DFT results

compound & symmetry & system & functional & remark & result & measured \\
\hline
NaMnRuO$_4$ & P4$_3$22 & - & PBE+U & - & volume 12.2 Å³/atom & - \\
VAl & P4/mmm & - & r2SCAN meta-GGA & - & density of states within about 0.2 eV of the Fermi level 0.614 states/eV per atom; mean Fermi velocity 4.040 10⁵ m/s & - \\
Cd$_2$Zn$_2$TeSe$_3$ & Fmm2 & - & DFT-LDA & - & calculated smallest direct gap 0.352 eV & - \\
GeSi$_3$O$_8$ & P2/m & - & GLLB-SC & - & hole mass (harmonic mean over directions) 1.472 m_e & - \\
InGaB$_2$N$_4$ & P$\bar{4}$2m & - & PET-OMAD-S+D3(BJ) (machine-learned potential) & - & elastic constant C44 107.0 GPa & - \\
Ni$_3$TeO$_6$ (nickel orthotellurate) & R3 & -1% biaxial strain in the (0001) plane & r2SCAN meta-GGA & - & lattice constant a 5.046 Å; lattice constant c 13.89 Å; density 6.500 g/cm³; mean distance to the nearest neighbour 1.962 Å; shortest distance from Te to its first shell of neighbours 1.922 Å; longest distance from Te to its first shell of neighbours 1.968 Å & unstrained Ni3TeO6 (R3): a = 5.103, c = 13.755 Å (diffraction) \\
Zn3S2Se & P3m1 & +1.2% biaxial strain in the (0001) plane & DFT (PBEsol) & without LO-TO splitting & top optical phonon 330 cm-1 & - \\
ZrGe$_2$N$_4$ & R3m & +3% uniaxial strain along [0001] & DFT (PBEsol) & - & mean electron mass 0.13 m_e & - \\
Ga$_3$PAs$_2$ & Imm2 & -2.25% uniaxial strain along [001], other dimensions held & GFN1-xTB (tight binding) & without LO-TO splitting & top optical phonon 321 cm-1 & - \\
IrSi (iridium monosilicide) & Pm$\bar{3}$m & at 1.5 GPa & DFT (PBE) & without LO-TO splitting & top optical phonon 182 cm-1 & - \\
SiGe & P3m1 & -0.75% uniaxial strain along [0001] & HSE06@PBE & - & calculated band gap 0.80 eV & Si0.5Ge0.5 (alloy, amorphous): optical gap 1.45 eV (film, hydrogenated a-Si,Ge:H, about 50 at.% Ge, glow discharge, Tauc plot) \\
GaBAsSb & Pmm2 & - & PBE+D3(BJ) & - & energy of formation 0.20 eV/atom & - \\
CaHf$_2$O$_5$ & Cmcm & - & SevenNet-l3i5 (machine-learned potential) & without LO-TO splitting & top optical phonon 706 cm-1 & - \\
TaNbO$_5$ & Cm & - & DFT (PBEsol) & doubtful: it includes the strain energy of another functional's geometry & energy of formation -2.67 eV/atom & - \\
CV$_2$ & P$\bar{3}$m1 & +0.75% biaxial strain in the (0001) plane & DFT (PBE) & - & density of states within about 0.2 eV of the Fermi level 0.536 states/eV per atom; mean Fermi velocity 2.167 10⁵ m/s & - \\
silver iodide-IV & - & - & PBE+D3(BJ) & - & volume 30.2 Å³/atom & AgI (P6mm): volume 34.45 Å³/atom (diffraction) \\
LiH (lithium hydride) & Fm$\bar{3}$m & - & DFT (PBE) & - & static permittivity 14.7 & static permittivity 12.9 (table mostly at 300 K) \\
PbSi5C6 & P3m1 & - & PET-MAD-S 1.6 (machine-learned potential) & - & energy of formation 0.12 eV/atom & - \\
Cr$_4$AlPbC$_2$ & P$\bar{6}$m2 & - & DFT (PBEsol) & - & energy of formation 0.04 eV/atom & - \\
Fe$_5$Co$_2$Pd$_2$Ni & Amm2 & - & MACE-MPA-0 (machine-learned potential) & - & energy of formation 0.03 eV/atom & - \\
ScGa$_3$N$_4$ & P$\bar{6}$m2 & - & DFT (PBE) & - & density 5.373 g/cm³; mean distance to the nearest neighbour 2.010 Å; lattice constant a 3.481 Å; lattice constant c 9.135 Å; mean distance from the Sc site to its 3 nearest neighbours 2.010 Å & - \\
EuGeN$_2$ & P3m1 & - & HSE06 hybrid DFT & - & net moment 1.65 μB/atom & - \\
ZnHg$_2$STe$_2$ & P3m1 & - & WC & doubtful: it includes the strain energy of another functional's geometry & energy of formation -0.23 eV/atom & - \\
MgZnO$_2$ & R$\bar{3}$m & -2.4% uniaxial strain along [1-100] & DFT (PBEsol) & - & lowest optical phonon at the zone centre (negative if imaginary) 152.2 cm⁻¹; mean electronic relative permittivity 4.004; long-wavelength refractive index (mean over directions) 2.001 & - \\
Fe$_3$Ni$_2$ & P4/mmm & +1.5% biaxial strain in the (100) plane & DFT (PBE) & doubtful & energy relative to the unstrained cell 5.899 meV/atom & - \\
C (carbon) & Ia$\bar{3}$ & -1.2% biaxial strain in the (110) plane & PBE0@PBE & - & calculated band gap 4.21 eV & unstrained C (diamond, Fd-3m): band gap 5.48 eV (298 K) \\
Mo2RuCo & P4/mmm & - & DFT (PBE) & - & density of states within about 0.2 eV of the Fermi level 0.976 states/eV per atom; mean Fermi velocity 4.406 10⁵ m/s & - \\
Zn$_3$GeO$_4$ & R3m & - & rev-vdW-DF2 & - & energy of formation -1.40 eV/atom & - \\
Y$_3$Sc$_2$AlN$_6$ & Cm & - & DFT (PBEsol) & - & mean distance from the Al site to its 6 nearest neighbours 2.218 Å & - \\
alpha-GeSe & Pnma & -3% uniaxial strain along [001] & DFT-LDA & - & energy relative to the unstrained cell 1.538 meV/atom; uniaxial stress, positive in tension -0.727 GPa & - \\
InAlPAs & R3m & +1% biaxial strain in the (0001) plane & DFT (PBEsol) & without LO-TO splitting & top optical phonon 365 cm-1 & - \\
4H-silicon carbide & - & started as P63mc & GFN1-xTB (tight binding) & - & calculated smallest direct gap 3.118 eV & SiC (3C, F-43m): smallest direct gap 6.0 eV (298 K) \\